Simulation summary

ZrVN2 (zirconium vanadium nitride) (P4/mmm, #123)
functional: MACE-MPA-0 (machine-learned potential)
shear modulus (Hill average): 100.7 GPa
Young's modulus (Hill average): 263.6 GPa
elastic constant C11: 364.8 GPa
elastic constant C12: 171.2 GPa
elastic constant C13: 144.3 GPa
elastic constant C33: 421.3 GPa

arsenious sulfide (As2S3) (C2/m, #12), keeping the As2Se3 lattice
functional: PBE+D3(BJ)
bulk modulus: 11 GPa
measured: As2S3 (monoclinic alpha (orpiment), P21/c): bulk modulus = 13.3 GPa (300 K, high-pressure powder XRD)